First-principles data

| formula | space group | case | method | remark | result | measured |
|---|---|---|---|---|---|---|
| Ta2Ni3 | P4/nmm, no. 129 | Nb_Ta center (10-fold site), 1 of 16 replaced | MACE-MPA-0 (machine-learned potential) | - | energy of substitution 0.19 eV | - |
| Al2V2O7 | C2/c, no. 15 | - | r²SCAN | - | enthalpy of formation -2.86 eV/atom | - |
| BaAuSn (100) | Imm2, no. 44 | 7.4 Å slab | r²SCAN | - | density of states within about 0.2 eV of the Fermi energy 0.578 states/eV per atom | - |
| WMoS2Te2 | Pm, no. 6 | As_Te center (site 2 of 4), 1 of 8 replaced | r2SCAN+rVV10 | - | energy of substitution 0.69 eV | - |
| HfTe | P4/nmm, no. 129 | atomically thin sheet, N = 3 layers | LDA | - | cleaving energy 0.54 J/m2 | - |
| CaRuCoSi2 (100) | I-4m2, no. 119 | 8.0 Å slab | HSEsol | - | work function Φ 4.25 eV | - |
| Bi (11-20) | P63/mmc, no. 194 | 10.7 Å slab | GAM | doubtful | density of states within about 0.2 eV of the Fermi energy 0.043 states/eV per atom | - |
| Ge3Si2C (11-20) | P3m1, no. 156 | 5.5 Å slab | r2SCAN+rVV10 | - | density of states within about 0.2 eV of the Fermi energy 0.257 states/eV per atom | - |
| zinc blende HgSe | F-43m, no. 216 | Sn_Se center, 25% Sn doping | PBEsol | doubtful | M_tot per cell 0.464 Bohr magnetons; largest atomic spin magnetic moment 0.082 Bohr magnetons | - |
| L12 TiAl3 | Pm-3m, no. 221 | Ir_Ti center, 25% Ir doping | HSE06 | - | density of states within about 0.4 eV of the Fermi energy 0.309 states/eV per atom | - |
| K3BAs2 | C2/c, no. 15 | S_As center, 1 of 8 replaced | HSE06 | - | energy of substitution -0.31 eV | - |
| TiSn3S7Se | Pm | sheet, 1 layer | LDA | - | E_vac − E_CBM 6.13 eV | - |
| ordered Mg0.5Zn0.5O (100) | Pmma, no. 51 | 19.1 Å slab | HSE12 | - | theoretical minimum direct energy gap 4.627 eV | Mg0.5Zn0.5O (alloy, P63mc): band gap 4.5 eV (film) |
| Pd3AgCu2Au2In4 | P3m1, no. 156 | - | AM05 | doubtful: it includes the strain energy of another functional's geometry | energy relative to the composition-weighted average of Pd3AgCu4In4 and Pd3AgAu4In4 in their P3m1 forms -7.783 meV atom⁻¹ | - |
| MgIr2O6 (001) | P42/mnm, no. 136 | 9.3 Å slab | HSE06 | doubtful: it includes the strain energy of another functional's geometry | surface energy 2.07 J/m2 | - |
| Pt4Cu3 | I4/mmm, no. 139 | - | TM | doubtful: it includes the strain energy of another functional's geometry | enthalpy of formation -0.08 eV/atom | - |